Simulation summary

orthorhombic intermetallic TaW (Cmmm, no. 65)
functional: WC
calculated energy gap: 0.00 eV

hexagonal sodium thorium fluoride (Na2ThF6) (P-62m, no. 189)
functional: PET-MAD-S 1.6 (machine-learned potential)
ΔEf: -3.87 eV per atom

(001)-oriented FeSi-type PtAl surface, 9.8 Å slab
functional: PW91
workfunction: 4.43 eV

tetragonal cerium nickel gallium arsenide (CeNi2GaAs) (I4mm, no. 107), (100) face, 4.1 Å slab
functional: PBEsol
surface energy σ: 1.37 J m-2

cubic Al4SbAs3 (P-43m, no. 215)
functional: PBE
a-axis lattice constant: 5.858 angstrom
ρ: 3.754 g/cc
⟨dNN⟩: 2.523 angstrom
average nearest-neighbor distance around Al (CN = 4): 2.538 angstrom

tetragonal Ga4SbAs2P (P-42m, no. 111)
functional: PBE
ρ: 4.931 g/cc
⟨dNN⟩: 2.477 angstrom
a-axis lattice constant: 5.811 angstrom
lattice constant c: 5.800 angstrom
average nearest-neighbor distance around As (CN = 4): 2.507 angstrom
average nearest-neighbor distance around Sb (CN = 4): 2.612 angstrom

TaWN2 (P3m1), (11-20) surface, 9.1 Å film
functional: vdW-DF2
remark: doubtful: it includes the strain energy of another functional's geometry
surface energy σ: 0.64 J m-2

ZrO2 (P42/nmc)
functional: PBE
calculated energy gap: 4.05 eV
experiment: band gap = 5.8 eV (tetragonal)

(001)-oriented monoclinic intermetallic FeCo2Pd2 surface (C2/m, no. 12), 10.4 Å slab
functional: LDA
workfunction: 4.80 eV

orthorhombic Cd3F2Br3Cl (Fmm2, no. 42)
functional: PBEsol+D3(BJ)
remark: doubtful: it relaxed to a cell whose proportions differ from the given one's by over 8%
ΔEf: -1.31 eV per atom

InTe (I4/mcm), (101) surface, 10.7 Å film
functional: HSE03
calculated energy gap: 0.00 eV
experiment: bulk InTe (tetragonal TlSe-type, I4/mcm): band gap = 0.4 eV (77 K, scanning tunnelling spectroscopy)

(110)-oriented rock-salt yttrium mononitride surface (Fm-3m, no. 225), 8.6 Å slab
functional: r2SCAN
calculated energy gap: 0.20 eV
experiment: bulk YN (Fm-3m): band gap = 1.5 eV

trigonal Ti3Co3Ge2Si (P3, no. 143), Ga(Ge) defect (next to 6 Co and 3 Ti), 1 out of 6
functional: LDA
remark: doubtful: it includes the strain energy of another functional's geometry
substitution energy E_sub: 0.55 eV

tetragonal calcium arsenide (Ca2As) (I4/mmm, no. 139), (100) face, 6.9 Å slab
functional: PBE
surface energy σ: 0.61 J m-2

(110)-oriented cubic intermetallic NiCoAl surface (F-43m, no. 216), 5.8 Å slab
functional: PBE
density of states N(E) averaged over approximately EF ± 0.2 eV: 1.287 states/eV per atom
spin polarization around the Fermi energy: -65.08 %
largest on-site spin moment: 1.329 μB

rhombohedral indium gallium phosphide (InGa3P4) (R3m, no. 160), V(Ga)^0 defect (site 3 of 3), 32-atom supercell
functional: SCAN
remark: doubtful: the moment doesn't fit the electron count, so bands are partly filled on this k-mesh
total spin magnetic moment of the cell: 1.517 μB
largest on-site spin moment: 0.216 μB